First-principles data

tetragonal Cd<sub>2</sub>OTe in #122
functional: DFT-HSE06
calculated band gap: 0.45 eV

trigonal ScInN<sub>2</sub> in #156
functional: DFT-HSE06
calculated band gap: 2.18 eV

tetragonal Sr<sub>2</sub>MgAu in #123, (110) slab, slab thickness = 10.8 Å
functional: DFT-HSE06
calculated band gap: 0.00 eV

rhombohedral Zn<sub>4</sub>Al in #166
functional: HSEsol
calculated band gap: 0.00 eV

Fe5Ir6Ga in C2/m
functional: DFT-HSE06
remark: not the ground state
calculated band gap: 0.00 eV

Y2STeSe in Cm
functional: r²SCAN+rVV10
calculated band gap: 1.85 eV

tetragonal NbAlC in #129, (110) slab, slab thickness = 4.4 Å
functional: DFT-HSE06
calculated band gap: 0.00 eV

tetragonal MgCdS<sub>2</sub> in #115
functional: SCAN
calculated band gap: 2.59 eV

tetragonal BeCdSn<sub>2</sub>P<sub>4</sub> in #82
functional: MS2
calculated band gap: 1.26 eV

Ba2TaAs3 in Cmcm, (100) surface, 6.4 Å film
functional: DFT-HSE06
calculated band gap: 0.00 eV

Ir2NiGe4, (001) film, about 11 Å thick (on the ordered crystal's own axes), with Ru for the outermost Ir
functional: DFT (LDA)
calculated band gap: 0.00 eV

tetragonal KTlTe<sub>2</sub> in #140
functional: B3PW91
calculated band gap: 1.15 eV

rhombohedral IrCu<sub>3</sub> in #166, (11-20) slab, slab thickness = 5.2 Å
functional: DFT (LDA)
calculated band gap: 0.00 eV

rhombohedral Na<sub>2</sub>ZrCl<sub>6</sub> in #148, freestanding sheet, 1 layer thick
functional: HSEsol
calculated band gap: 5.17 eV

orthorhombic NpI<sub>3</sub> in #63, freestanding sheet, 1 layer thick
functional: HSE06+D3(BJ)
calculated band gap: 2.73 eV

rhombohedral CdHfO<sub>3</sub> in #148
functional: DSH
calculated band gap: 5.46 eV

monoclinic Sr<sub>8</sub>Te<sub>3</sub>SeH<sub>8</sub> in #12
functional: DFT-PBEsol
remark: doubtful: it relaxed to a cell whose proportions differ from the given one's by over 8%
calculated band gap: 1.64 eV

monoclinic YInSe<sub>3</sub> in #11, (010) slab, slab thickness = 8.3 Å
functional: DFT-HSE06
calculated band gap: 2.48 eV

orthorhombic Ag<sub>2</sub>ClBr in #42, (010) slab, slab thickness = 11.8 Å
functional: PBEsol+D3(BJ)
calculated band gap: 1.66 eV

monoclinic NbVS<sub>5</sub> in #11, freestanding sheet, 1 layer thick
functional: HSE12s+SOC
calculated band gap: 0.00 eV

tetragonal BaLaF<sub>5</sub> in #123
functional: B3LYP
calculated band gap: 8.42 eV

monoclinic Zr<sub>8</sub>N<sub>2</sub>O in #12, (010) slab, slab thickness = 11.5 Å
functional: HSE12s
calculated band gap: 0.00 eV

tetragonal Li<sub>2</sub>CdSiS<sub>4</sub> in #82, (100) slab, slab thickness = 14.0 Å
functional: HISS
calculated band gap: 4.26 eV
experiment: bulk Li2CdSiS4 (Pmn21): band gap 3.76 eV

orthorhombic LaAuGaAl<sub>2</sub> in #44, (100) slab, slab thickness = 4.3 Å
functional: DFT-HSE06
calculated band gap: 0.00 eV

monoclinic AgSn<sub>2</sub>Bi in #11
functional: DFT-HSE06
calculated band gap: 0.00 eV

orthorhombic IrBiS in #29
functional: HISS+SOC
calculated band gap: 1.48 eV

orthorhombic Ga<sub>2</sub>BN<sub>3</sub> in #44, (100) slab, slab thickness = 8.8 Å
functional: vdW-DF2
calculated band gap: 1.87 eV

monoclinic Au<sub>3</sub>Al<sub>3</sub>Se<sub>5</sub>S in #8
functional: DFT-r2SCAN
calculated band gap: 1.61 eV

orthorhombic W<sub>6</sub>Mo in #69, (100) slab, slab thickness = 7.9 Å
functional: AM05
calculated band gap: 0.00 eV

cubic AuCuSi in #216, (110) slab, slab thickness = 8.1 Å
functional: DFT (LDA)
calculated band gap: 0.00 eV

orthorhombic Al<sub>3</sub>BP<sub>3</sub>As in #25
functional: DFT-HSE06
calculated band gap: 1.31 eV

NbSiSe in P4/nmm, sheet, 1 layer
functional: HISS+SOC
calculated band gap: 0.00 eV